LAK run on magnesium silicide [P4/nmm] finished: volume = 19.6 A^3/atom [experiment: Mg2Si (Fm-3m): volume = 21.34 Å³/atom (diffraction)]
SevenNet-0 (machine-learned potential) run on Pd2PtSn [P4/mmm] finished: volume = 16.6 A^3/atom